DFT results

We ran HSE06@PBE on Ga3AlB2N6 (space group Amm2) and found that its theoretical band gap is 3.30 eV.

When cadmium aluminum niobium sulfide (Cd2AlNbS6) (space group R3, no. 146) is calculated with PBEsol, the theoretical band gap is 0.97 eV.

We ran GW (G0W0@PBE) on MgGeN2 (magnesium germanium nitride) (space group P3m1, no. 156) and found that its theoretical band gap is 1.30 eV. In experiments on MgGeN2 (Pna21), the band gap is 4.28 eV (film, optical transmittance).

When 2H-tungsten ditelluride is calculated with rev-vdW-DF2, the theoretical band gap is 0.78 eV. Experimentally, WTe2 (6-layer polytype, Pmn21) has a band gap of 0.03 eV (film, doped, 2 layers, 10 K, ARPES).

When Al6GaPAs6 (space group Imm2, no. 44) (+4.5% shear strain between [010] and [100]) is calculated with LAK, the theoretical band gap is 1.91 eV.

We ran HSE06 on Li5NCl2 (space group R-3m, no. 166) (+1.5% uniaxial strain along [1-100]) and found that its theoretical band gap is 3.13 eV.

We ran GW (G0W0@PBE) on LaSbSc2O6 (space group R32) and found that its theoretical band gap is 1.76 eV.

When CuLuNI (space group P3m1, no. 156) is calculated with GW (G0W0@PBE) (remark: doubtful), the theoretical band gap is 1.58 eV.

We ran PBEsol on tantalum zinc boride (TaZnB4) (space group Pmmm, no. 47) and found that its theoretical band gap is 0.00 eV.

We ran PBEsol on Co2NiCu intermetallic (space group R3m, no. 160) (+2.4% biaxial strain in the (10-10) plane) and found that its theoretical band gap is 0.00 eV.

We ran PBEsol on hafnium zirconium oxide (Hf3ZrO8) (space group P-42m, no. 111) and found that its theoretical band gap is 4.35 eV.

We ran revTPSS on PbSiC2 (space group Pmm2) (at 1.5 GPa) and found that its theoretical band gap is 0.00 eV.

We ran PBE on CoPdGeSi (space group Pmn2_1, no. 31) and found that its theoretical band gap is 0.00 eV.

When a 2D sheet of Bi2Sb4Se3Te6 is calculated with HSE06, the theoretical band gap is 1.08 eV.

When hafnium tin oxide (HfSn3O8) (space group P2/m, no. 10) is calculated with PBE, the theoretical band gap is 1.67 eV.

We ran GFN1-xTB (tight binding) on anatase titanium dioxide (+1% biaxial strain in the (110) plane) and found that its theoretical band gap is 1.72 eV. Measurements on unstrained TiO2 (anatase, I41/amd) find a band gap of 3.2 eV.

We ran LDA on Ga2ScN3 (space group P63mc) (on the lattice of Ga2AlN3) and found that its theoretical band gap is 2.71 eV.

When ytterbium titanium tungsten oxide (YbTiWO6) (space group P4mm, no. 99) is calculated with r²SCAN, the theoretical band gap is 0.00 eV.

We ran GW (G0W0@PBE) on marcasite-type iron diphosphide and found that its theoretical band gap is 0.50 eV. Experiment gives it a band gap of 0.4 eV (C18).

We ran HSE06 on LaAs (lanthanum arsenide) (space group F-43m, no. 216) and found that its theoretical band gap is 2.00 eV.

When magnesium zinc oxide (Mg2ZnO3) (space group P-3m1, no. 164) is calculated with HSE06@PBE, the theoretical band gap is 5.01 eV.

We ran PBE on orthorhombic calcium chloride (space group Pnnm, no. 58) and found that its theoretical band gap is 5.47 eV. Experiment gives CaCl2 (Pnnm) a band gap of 10.5 eV (single crystal, XPS and quantum yield).

We ran HSE06+D3(BJ)-ATM on eitelite MgNa2C2O6 (at 5 GPa) and found that its theoretical band gap is 6.56 eV.

We ran PBE0@PBE on wurtzite aluminum phosphide (at 0.5 GPa) and found that its theoretical band gap is 3.32 eV. Measurements on AlP (F-43m) at ambient pressure find a band gap of 2.45 eV (300 K, indirect).

We ran PBE on NdAuPb intermetallic (space group P6_3/mmc, no. 194) and found that its theoretical band gap is 0.00 eV.

When TiWSe2Te2 (space group P-6m2, no. 187) (+1% biaxial strain in the (0001) plane) is calculated with rev-vdW-DF2, the theoretical band gap is 0.00 eV.

When Zn2SeS (space group P-4m2, no. 115) (+1% biaxial strain in the (001) plane) is calculated with PBEsol, the theoretical band gap is 1.53 eV.

We ran LDA on GaIn4BSb6 (space group Cm, no. 8) and found that its theoretical band gap is 0.00 eV.

We ran PBEsol on potassium lanthanum zirconium oxide (KLaZr2O6) (space group P4/mmm, no. 123) and found that its theoretical band gap is 3.02 eV.

When CoAgZn2 intermetallic (space group P4/mmm, no. 123) (-0.5% biaxial strain in the (001) plane) is calculated with PBE, the theoretical band gap is 0.00 eV.

When MnBi (manganese bismuth) (space group P6_3/mmc, no. 194) (+1.2% biaxial strain in the (0001) plane) is calculated with LDA, the theoretical band gap is 0.00 eV. Measurements on unstrained MnBi (low-temperature phase, NiAs type, P63/mmc) find a band gap of 0 eV (metallic, no gap).

We ran PBEsol on HfZrSe4 (space group P21/m) (-2% uniaxial strain along [100]) and found that its theoretical band gap is 0.55 eV.